Calculated properties

Formula & Symmetry & System & experiment & Functional & Remark & Result \\
\hline
rhombohedral BaTiO₃ & - & spin polarization neglected & BaTiO3 (R3m): volume 12.84 Å³/atom (diffraction) & r2SCAN & - & mean atomic volume 13.0 A^3/atom \\
K7LiSi8 & Pa-3 & - & - & r2SCAN & - & enthalpy of formation -0.17 eV atom⁻¹ \\
Co₂SiSe₄ & Pban & - & - & r2SCAN+rVV10 & - & theoretical VBM–CBM gap 0.88 eV \\
Ni₃Be & P4/mmm & - & - & r2SCAN & the magnetic order is undecided & magnetization M 0.00 μ_B/atom \\